{"compound": "Ba3Tl2O6", "space_group": "I4/mmm", "method": "TASK", "density of electronic states g(E) within roughly 0.4 eV on either side of the Fermi level [states/eV per atom]": 0.050}
{"compound": "CdRbCl₂Br", "space_group": "No. 123", "method": "EV93", "hole conductivity effective mass (directional harmonic mean) [m_e]": 0.624}
{"compound": "CsNaLiNiO2", "space_group": "I-4m2", "method": "r2SCAN", "remark": "doubtful: the run may have ended in a false, metastable or unconverged electronic or spin state", "calculated band gap [eV]": 0.00}
{"compound": "Ca2NiN2", "space_group": "C2/m", "system": "-1% uniaxial strain along [010]", "method": "HSE06", "mean atomic volume [Å³/atom]": 15.3, "experiment": "unstrained Ca2NiN2 (I4/mmm): volume 15.56 Å³/atom (297 K, diffraction)"}
{"compound": "WAg2Co", "space_group": "Cmcm", "method": "PBEsol", "mean atomic volume [Å³/atom]": 14.8}
{"compound": "NbCu2CoAl2", "space_group": "Pmma", "system": "-2% uniaxial strain along [010]", "method": "HSE06", "mean atomic volume [Å³/atom]": 13.0}
{"compound": "Au3Al5", "space_group": "Pmmm", "method": "r2SCAN", "theoretical density [g/cm^3]": 9.298, "nearest-neighbor distance averaged over all atoms [angstrom]": 2.757, "a-axis lattice constant [angstrom]": 3.902, "b lattice parameter [angstrom]": 4.051, "c-axis lattice parameter [angstrom]": 8.200, "mean Au-site bond distance (CN = 12) [angstrom]": 2.856}
{"compound": "InSc₂O", "space_group": "No. 166", "method": "r2SCAN", "theoretical density [g/cm^3]": 5.468, "nearest-neighbor distance averaged over all atoms [angstrom]": 2.442, "a-axis lattice constant [angstrom]": 3.276, "c-axis lattice parameter [angstrom]": 21.64, "mean O-site bond distance (CN = 6) [angstrom]": 2.233}
{"compound": "Ti3Pd4Si4", "space_group": "Immm", "method": "PET-OMat-S (machine-learned potential)", "mean atomic volume [Å³/atom]": 15.2}
{"compound": "ZrIr6Al", "space_group": "P4/mmm", "system": "-1% uniaxial strain along [001]", "method": "HSE06", "density of electronic states g(E) within roughly 0.2 eV on either side of the Fermi level [states/eV per atom]": 0.576, "strain energy E_s [meV per atom]": 1.062, "longitudinal stress in uniaxial tension (+) or compression (−) [GPa]": -2.349}
{"compound": "BaKTeF", "space_group": "No. 129", "method": "AM05", "remark": "doubtful: it includes the strain energy of another functional's geometry", "E_form [eV/atom]": -2.14}
{"compound": "FeK₅O₄", "space_group": "No. 59", "method": "PBE+U", "E_form [eV/atom]": -1.53}
{"compound": "Mo₃Se₅Te", "space_group": "No. 8", "method": "GFN1-xTB (tight binding)", "remark": "doubtful: it relaxed to a cell whose proportions differ from the given one's by over 8%", "calculated band gap [eV]": 0.97}
{"compound": "AlNi₂Mg₂", "space_group": "No. 71", "method": "BEEF-vdW", "density of electronic states g(E) within roughly 0.2 eV on either side of the Fermi level [states/eV per atom]": 0.457}
{"compound": "Zr₃Si₅C₈", "space_group": "No. 156", "method": "PBEsol", "mean atomic volume [Å³/atom]": 12.4}
{"compound": "cubic perovskite NbNaO₃", "system": "external pressure of 4 GPa", "method": "HSE06", "a-axis lattice constant [angstrom]": 3.908, "theoretical density [g/cm^3]": 4.559, "nearest-neighbor distance averaged over all atoms [angstrom]": 2.116, "d_min(Na–first shell) [angstrom]": 2.764, "longest Na–X distance (X = first-shell neighbor) [angstrom]": 2.764, "ΔV/V_0 [%]": -1.837, "experiment": "NbNaO3 (cubic perovskite, Pm-3m) at ambient pressure: a = 3.949 Å; NbNaO3 (lueshite, Pbcm) at ambient pressure: density 4.575 g/cm³ (X-ray density)"}
{"compound": "CoRu₃MoTi₃", "space_group": "No. 99", "method": "LDA", "total magnetic moment per atom [μB per atom]": 0.09}
{"compound": "ZrB₁₂", "space_group": "No. 225", "system": "under biaxial strain of +2% in the (001) plane", "method": "r2SCAN", "mean atomic volume [Å³/atom]": 8.0, "experiment": "unstrained ZrB12 (Fm-3m): volume 7.81 Å³/atom (140 K, diffraction)"}
{"compound": "ordered HgS₀.₂₅Se₀.₅Te₀.₂₅", "space_group": "No. 25", "system": "external pressure of 2 GPa", "method": "r2SCAN", "a-axis lattice constant [angstrom]": 4.345, "b lattice parameter [angstrom]": 8.689, "c-axis lattice parameter [angstrom]": 6.136, "theoretical density [g/cm^3]": 8.028, "nearest-neighbor distance averaged over all atoms [angstrom]": 2.614, "mean Hg-site bond distance (CN = 4) [angstrom]": 2.664}
{"compound": "Ta2Te3", "space_group": "C2/m", "system": "+0.5% biaxial strain in the (001) plane", "method": "rev-vdW-DF2", "mean atomic volume [Å³/atom]": 26.5, "experiment": "unstrained Ta2Te3 (C2/m): volume 25.83 Å³/atom (diffraction)"}
{"compound": "HgNa₄P₂", "space_group": "No. 166", "system": "-1.5% axial strain in the [0001] direction", "method": "r2SCAN", "m_e* [m_e]": 0.89}
{"compound": "FeNbAs", "space_group": "No. 189", "method": "PET-OMat-S (machine-learned potential)", "remark": "not the ground state", "E_form [eV/atom]": -0.39}
{"compound": "NiCo₄Fe₄Mn", "space_group": "No. 99", "method": "vdW-DF2", "density of electronic states g(E) within roughly 0.2 eV on either side of the Fermi level [states/eV per atom]": 1.188, "spin polarization P close to the Fermi level [%]": -8.60, "highest spin moment of any atom [μB]": 2.439}
{"compound": "NpN", "space_group": "No. 225", "method": "MACE-MPA-0 (machine-learned potential)", "E_form [eV/atom]": -1.19, "experiment": "formation enthalpy -305 kJ/mol (298.15 K, assessed value, from vaporisation data near 2000 K, vapour pressure measurements)"}